Calculated properties

Ni4GeSi (Pmc21) by GGA-PBEsol → formation energy per atom -0.50 eV per atom
SnI2, two-dimensional crystal, at the lattice parameters of PbI2 by GGA-PBEsol → average nearest-neighbour interatomic distance 3.175 Å, distance between the outermost atomic planes 3.593 Å, average nearest-neighbor distance at the 6-coordinate Sn site 3.175 Å
AlCuTi2 (Pmmm, no. 47) by r²SCAN → cell parameter a 2.910 Å, lattice parameter b 3.890 Å, lattice parameter c 5.310 Å, theoretical density 5.145 g/cm³, average nearest-neighbour interatomic distance 2.625 Å
Sn2Co3 (R-3m, no. 166) by r²SCAN → magnetic moment 0.81 Bohr magnetons per atom
SnCdO2 (P4mm) by PBE+D3(BJ) → formation energy per atom -1.02 eV per atom
ZnAl2O4 spinel (Fd-3m), +2.4% biaxial strain in the (001) plane by GGA-PBEsol → atomic volume 9.7 A^3/atom [observed: unstrained ZnAl2O4 (Fd-3m): volume 9.44 Å³/atom (diffraction)]
zinc-blende BP (F-43m, no. 216), ε_[111] = +1.5%, uniaxial by GGA-PBE → lowest optical-branch frequency at the BZ center (negative for an imaginary mode) 777.0 1/cm
CdPbSSe (R3m, no. 160) by PET-OMAD-S (machine-learned potential) → c44 29.81 GPa, Poisson's ratio (Voigt–Reuss–Hill average) 0.325, speed of sound (longitudinal, polycrystalline) 3.574 km/s, speed of sound (shear waves, polycrystal) 1.821 km/s, θD^el 211.1 K